Computed values

| compound | symmetry | system | theory | remark | result | observed |
|---|---|---|---|---|---|---|
| Ga₅AlPAs₅ | No. 6 | iron substitutional on gallium (Fe_Ga) (site 1 of 5), substituted fraction x = 1/10 | DFT-PBE | - | a 6.947 angstrom; cell length b 4.009 angstrom; c-axis length 9.902 angstrom; ⟨d⟩ from the doped site to its 4 NNs 2.382 angstrom; change in cell volume per atom -1.003 % | - |
| ScAlO₃(11-20) surface | No. 161 | slab thickness = 10.1 Å | DFT-PBEsol | - | calculated electronic band gap 3.9 eV | - |
| Si₄GeSn₃ | No. 8 | arsenic substitutional on germanium (As_Ge), substituted fraction x = 1/4 | DFT-PBE | - | electronic density of states near the Fermi level (within about 0.4 eV) 0.134 states/eV per atom | - |
| SnHfSi2O8 | Cmmm | - | HSEsol | - | calculated electronic band gap 4.3 eV | - |
| W2MoSi6 | C222 | Ta substituting for Mo, 1 in 4 | DFT (LDA) | - | a 4.578 angstrom; cell length b 7.924 angstrom; c-axis length 6.533 angstrom; ⟨d⟩ from the doped site to its 10 NNs 2.615 angstrom; change in cell volume per atom 0.615 % | - |
| PtPdSi2 | P4mm | - | DFT-PBEsol | - | electronic density of states near the Fermi level (within about 0.4 eV) 0.225 states/eV per atom | - |
| diamond-cubic Ge(001) surface | No. 227 | 4.3-Å-thick slab passivated with hydrogen | DFT-HSE06 | - | ionisation energy 6.0 eV | - |
| AlGaPAs(010) surface | No. 26 | slab thickness = 13.6 Å | MS2 | - | ionisation energy 5.4 eV | - |
| Si₆C₅Ge | No. 25 | boron substitutional on carbon (B_C) (site 3 of 3), B doping level: 10% | PBE+D3(BJ) | - | electronic density of states near the Fermi level (within about 0.4 eV) 0.051 states/eV per atom | - |
| InGaS3 | R32 | neutral Li interstitial, 30-atom cell, from the pure elements | LAK | doubtful: it includes the strain energy of another functional's geometry | energy of formation -0.5 eV | - |
| LiNbO3-type NiTiO₃ | - | - | PET-OMat-S (machine-learned potential) | not the ground state | max. Γ phonon freq. (computed cell) 755.0 cm-1 | - |
| Cd₂Zn₂S₃Se | No. 6 | indium substitutional on cadmium (In_Cd) (next to 2 S and 2 Se), In doping level: 12.5% | DFT-PBE | - | calculated widest gap in the density of states around EF 0.876 eV; calculated E_LUMO − E_HOMO 0.000 eV | - |
| diamond cubic Si | - | - | DFT-PBEsol | - | average volume per atom 20 Å³ per atom | volume = 20.02 Å³/atom (diffraction) |
| rocksalt ZnO(001) surface | - | slab thickness = 10.8 Å | DFT-PBE | - | conduction band minimum below the vacuum level 4.5 eV | ZnO (P63mc): electron affinity = 4.2 eV (approximate value) |
| wolframite-type ScTaO4 | P2/c | - | DFT-PBEsol | - | density 6.946 g cm⁻³; mean distance to the closest neighbouring atom 1.954 angstrom; a 4.797 angstrom; cell length b 5.671 angstrom; c-axis length 5.097 angstrom; lattice parameter β (conventional cell) 91.42 deg | - |
| zincblende ZnSe(110) surface | No. 216 | slab thickness = 8.0 Å | DFT-PBEsol | - | conduction band minimum below the vacuum level 3.8 eV | electron affinity = 4.12 eV ((110) face, photoemission ionisation energy minus band gap) |